Simulation summary

| crystal | symmetry | case | observed | theory | remark | result |
|---|---|---|---|---|---|---|
| GaAlN2 | P3m1 | (11-20) surface, 9.5 Å film | - | DFT-LDA | - | EA 3.95 eV |
| rhombohedral GeBi₂Se₂Te₂ | R3m | neutral bismuth vacancy (VBi) (site 1 of 2), 28-atom simulation cell, with respect to the elemental phases | - | PET-OMat-S (machine-learned potential) | doubtful: it includes the strain energy of another functional's geometry | E_f 1.48 eV |
| LiPS3 | C2/m | (110) surface, 11.3 Å film | - | GGA-PBE | - | surface energy σ 0.04 J/m2 |
| monoclinic ordered Zr₀.₅Ti₀.₅S₂ | Pc | - | - | PW91 | - | calculated E_g 0.56 eV |
| rutile SnO₂ | P4₂/mnm | - | a = 4.738, c = 3.188 Å (rutile, 299 K, X-ray diffraction) | r²SCAN | - | a-axis length 4.766 angstrom; cell length c 3.208 angstrom |
| monoclinic MoReS₄ | C2/m | two-dimensional crystal, 1-layer slab | - | r2SCAN+D3(BJ) | - | D(E) averaged from about 0.2 eV below to about 0.2 eV above E_F 0.536 states/eV per atom |
| orthorhombic CoNiSi₄ | Pmmn | (100) facet, 7.6-Å-thick slab | - | r²SCAN | - | D(E) averaged from about 0.2 eV below to about 0.2 eV above E_F 0.390 states/eV per atom |
| PdAuPb8 | C222 | - | - | EAM (force field) | - | maximum phonon frequency at Γ (simulation cell) 117.3 1/cm |
| orthorhombic PdNiSi₂ | Pmn2₁ | (010) facet, 10.7-Å-thick slab | - | vdW-DF2 | - | electron work function 4.76 eV |
| orthorhombic AlW₂ | Fmmm | (001) facet, 13.1-Å-thick slab | - | GGA-PBE | - | D(E) averaged from about 0.2 eV below to about 0.2 eV above E_F 0.834 states/eV per atom |
| Ge3Si3P4As2 | - | S substituting for As (next to 2 Ge and 1 Si) in a sheet, 16.7% S | - | GGA-PBE | doubtful | electron work function 3.87 eV |
| monoclinic TaVO₅ | P2₁/m | (010) facet, 3.7-Å-thick slab | - | LDA+U | doubtful: it includes the strain energy of another functional's geometry | surface energy σ 0.80 J/m2 |
| aurostibite (AuSb₂) | - | (001) facet, 6.8-Å-thick slab | - | r2SCAN+D4 | doubtful: the cells may differ in a second way, such as a distortion that only some of them made, so their differences needn't come from the stated change | electron work function 4.67 eV |
| β-GaS | P63/mmc | sheet, 4 layers | - | PBE+D3(BJ) | - | mean distance to the closest neighbouring atom 2.356 angstrom; z_max − z_min of the atomic positions 27.94 angstrom; mean interlayer distance 7.758 angstrom |
| tetragonal Mo₂CuNiAl₈ | P4/mmm | - | - | GGA-PBE | - | D(E) averaged from about 0.4 eV below to about 0.4 eV above E_F 0.196 states/eV per atom |
| rock-salt PbSe | - | (110) facet, 8.7-Å-thick slab | - | PET-MAD-S 1.6 (machine-learned potential) | - | surface energy σ 0.28 J/m2 |
| hexagonal Au₂AgSn | P6̄m2 | (112̄0) facet, 6.2-Å-thick slab | - | PBE+D3(BJ) | - | electron work function 4.45 eV |
| cubic GaN | - | phosphorus replacing nitrogen (PN), substitution level 1/16 | undoped GaN (cubic, F-43m): band gap 3.3 eV | GGA-PBE | - | calculated widest gap in the density of states around E_F 1.310 eV; calculated HOMO-LUMO gap 1.310 eV |
| cubic ZnTe | F4̄3m | neutral tellurium vacancy (VTe), 32-atom host supercell | - | GGA-PBEsol | - | average outward displacement of the defect's nearest neighbors -0.131 angstrom; largest displacement magnitude among host-lattice atoms 0.889 angstrom |
| monoclinic ordered Hf₀.₅Ti₀.₅O₂ | C2/m | (110) facet, 10.9-Å-thick slab | - | GGA-PBEsol | - | EA 4.02 eV |
| trigonal ordered WS₁.₇₅Se₀.₂₅ | P3m1 | - | - | HSE06@PBE | - | calculated widest gap in the density of states around E_F 1.248 eV; calculated HOMO-LUMO gap 1.248 eV |
| CsCl-type GdZn | - | - | a = 3.618 Å (diffraction), density 7.923 g/cm³ (CsCl type, powder, 302 K, X-ray diffraction) | GGA-PBEsol | - | a-axis length 3.537 angstrom; theoretical density 8.355 g/cc; mean distance to the closest neighbouring atom 3.063 angstrom; min. internuclear distance 3.063 angstrom |
| As4TeSe5 | - | sheet | - | HSE06@PBE | doubtful | valence band maximum below the vacuum level 5.36 eV |
| orthorhombic Mg₂PdAg | Cmmm | mercury replacing silver (HgAg), +1.2% (110) epitaxial strain, dopant fraction 1/8 | - | AM05 | - | D(E) averaged from about 0.4 eV below to about 0.4 eV above E_F 0.348 states/eV per atom |
| trigonal TaSi₃C₄ | P3m1 | (112̄0) facet, 7.8-Å-thick slab | - | GGA-PBE | - | D(E) averaged from about 0.2 eV below to about 0.2 eV above E_F 0.166 states/eV per atom |
| chalcopyrite ZnGeAs₂ | - | - | formation enthalpy -73.2 kJ/mol | PET-OMAD-S+D3(BJ) (machine-learned potential) | - | ΔH_f -0.07 eV per atom |
| monoclinic NaLiCO₃ | C2/m | - | - | HSE06@PBE | - | calculated E_g 6.00 eV |
| orthorhombic W₂Mo | Fmmm | (010) facet, 11.3-Å-thick slab | - | GGA-PBE | - | D(E) averaged from about 0.2 eV below to about 0.2 eV above E_F 0.729 states/eV per atom |
| face-centered cubic Pt | - | (001) facet, 13.9-Å-thick slab | - | rVV10 | - | D(E) averaged from about 0.2 eV below to about 0.2 eV above E_F 1.961 states/eV per atom |
| monoclinic IrCoSi₂ | P2₁ | (001) facet, 9.3-Å-thick slab | - | GGA-PBE | - | electron work function 4.65 eV |
| vacancy-ordered double perovskite Cs₂SnCl₆ | - | neutral tin vacancy (VSn), 36-atom simulation cell, with respect to the elemental phases | - | GGA-PBE | - | E_f 6.81 eV |
| orthorhombic TiGeO₄ | Cmmm | neutral oxygen vacancy (VO) (next to 2 Ge and 1 Ti), 24-atom host supercell | - | HSEsol | - | calculated widest gap in the density of states around E_F 0.931 eV; calculated HOMO-LUMO gap 0.931 eV |